Computed values

Q: What does HSEsol give for a sheet of ε-indium(II) selenide (3L)?
A: The E$_{vac}$ − E$_{CBM}$ is 4.54 eV.
In the lab, InSe (layered, R3m) shows an electron affinity of 4.45 eV (few layers).

Q: What does DFT (PBEsol) give for the (110) surface of gamma-CuI (F-43m) (14.7 Å film)?
A: The mean nearest-neighbor separation is 2.553 angstrom, the slab thickness between the outermost nuclei is 12.99 angstrom and the shortest interatomic distance is 2.520 angstrom.